First-principles data

When a Ni interstitial defect (Ni_i) in Ti-W compound TiW3 in Fm-3m is calculated with DFT-r2SCAN (remark: with the framework broken), the Eb of one added Ni atom is -4.98 eV.

When the Au-Cd-Al compound Au7CdAl2 in I4/mmm is calculated with DFT-r2SCAN, the shear modulus μ is 23 GPa and the elastic modulus is 65 GPa.

We ran the study of a defect in HSE06 (with r²SCAN's lattice and size correction) on Mo replacing Zr (MoZr) in erbium zirconium oxide (Er4Zr3O12) in P-1 (remark: 4f levels left out) and found that its depth of the defect donor level from the conduction band edge (HSE06 hybrid functional) is 2.75 eV, its EA − E_VBM of the defect (HSE06) is 3.92 eV and its HSE06 energy separation between the deepest defect level and the nearest band edge is 2.75 eV.

When calcium chromium oxide (Ca3Cr2O7) in Cmc2_1 is calculated with DFT-r2SCAN, the formation energy is -2.77 eV atom⁻¹.

When the (10-12) surface plane of potassium sodium aluminum antimonide (K6Na3AlSb4) in P6_3/mmc is calculated with r²SCAN+rVV10 (remark: may be polar), the surface energy is 0.40 J/m².

We ran DFT-r2SCAN on SiB3 in Imma and found that its atomic volume is 10.2 Å^3/atom.

We ran G0W0 with the Bethe-Salpeter equation (from r²SCAN) on sodalite-type tetracalcium trialuminate and found that its calculated Eg^opt (G0W0+BSE) is 5.67 eV, its lowest direct exciton energy (G0W0+BSE) is 5.67 eV and its calculated exciton binding energy included in the optical gap is 1.08 eV.

When the Y-Pd-Au compound YPdAu2 in Pmmn is calculated with DFT-r2SCAN, the mean formation energy of a set of vacancies is 1.15 eV.

When the (010) surface plane of Mn-Co-Al compound Mn5Co6Al in Cmmm is calculated with DFT-r2SCAN, the ΔE_F* (r2SCAN) is -1.355 eV.

When the (010) surface plane of calcium neodymium niobium oxide (Ca2NdNbO6) in Pc is calculated with DFT-r2SCAN, the surface energy is 1.08 J/m².

When theta-alumina is calculated with r²SCAN+rVV10, the magnetic moment per atom is 0.00 μB per atom.

When the (010) surface plane of Ac3P2S in Immm is calculated with DFT-PBEsol, the surface energy is 0.66 J/m².

We ran DFT-r2SCAN on the (11-21) surface plane of Ag-Ga compound Ag2Ga in P-62m and found that its r2SCAN molecular adsorption energy of H2O is -0.30 eV.

When Sc5SiTe5 in Cm is calculated with DFT-r2SCAN, the calculated band gap is 0.00 eV.

We ran DFT-HSE06 on rubidium trimolybdate in C2/c and found that its calculated band gap is 4.91 eV.

When rock-salt manganese(II) oxide is calculated with DFT-r2SCAN, the magnetic moment per atom is 0.00 μB per atom.

When the (021) surface of TiMoTc in Cmcm is calculated with r²SCAN+rVV10, the electron work function is 3.70 eV.

When tantalum platinum sulfide (Ta2Pt3S8) in Pbam is calculated with DFT-HSE06, the calculated band gap is 1.14 eV.

When rubidium platinum carbide (Rb2PtC2) in P-3m1 is calculated with an optimally tuned hybrid (PBE-based, with a spin-orbit correction), the offset of the lowest direct gap above the band gap, calculated with the optimally tuned hybrid is 0.00 eV.

We ran r²SCAN+rVV10 on Bi7RhSb24S48 in Cm and found that its formation energy is -0.32 eV atom⁻¹.

When Ag24S8BrF7 in R3 is calculated with DFT-r2SCAN, the magnetic moment per atom is 0.00 μB per atom.

When the (010) surface of CaCd2Se2S in Cmc21 is calculated with r²SCAN+rVV10, the surface energy is 0.49 J/m².

When the Ag-Zn compound Ag2Zn3 in C2/m is calculated with DFT-r2SCAN, the shear modulus μ is 26 GPa and the elastic modulus is 73 GPa.

We ran DFT-r2SCAN on ordered Hf0.5Ti1.5As in I4mm (remark: −1.38 eV on another face) and found that its ΔE_H* (r2SCAN) is -0.85 eV.

When titanium niobium carbide (TiNb2C3) in C2/m is calculated with RPBE, the adsorption energy of atomic hydrogen at the GGA-RPBE level is 0.15 eV.

When the (103) surface plane of Ta-Mo compound Ta2Mo3 in I4/mmm is calculated with DFT-r2SCAN, the electron work function is 4.26 eV.

When magnesium zirconium oxide (MgZr2O5) in Cmcm is calculated with DD-r²SCANH with spin-orbit coupling, the bandgap difference (lowest direct − fundamental, DD-r2SCANH) is 0.13 eV.

We ran DFT-r2SCAN on lithium silicide (Li6Si) in R-3m and found that its magnetic moment per atom is 0.00 μB per atom.

When sodium manganese telluride (Na6MnTe4) in P6_3mc is calculated with r²SCAN+rVV10, the atomic volume is 30.0 Å^3/atom. Experimentally, it has a volume of 31.36 Å³/atom (diffraction).

When Ca35AuN12Te18 in P1 is calculated with r²SCAN+rVV10, the atomic volume is 24.5 Å^3/atom.

We ran DFT-r2SCAN on Fe3Ni4Ga in I4/mmm and found that its signed spin polarisation of the current (majority +, minority −) is 62 %, its ωp,min over all directions is 5.94 eV, its ωp (maximum over directions) is 6.08 eV, its bulk resistivity times mean free path, ρ0λ is 9.3 10⁻¹⁶ Ω m², its (ρλ)_min (best transport axis) is 9.1 10⁻¹⁶ Ω m² and its resistivity times electron mean free path along the axis where the product is largest is 9.8 10⁻¹⁶ Ω m².

We ran DFT-r2SCAN on palladium telluride (Pd7Te3) in C2/m and found that its density ρ is 10.45 g/cm3, its formation energy with respect to competing phases is 102 meV/atom, its cohesive energy per atom is 3.77 eV atom⁻¹ and its DOS at EF is 0.58 per eV per atom.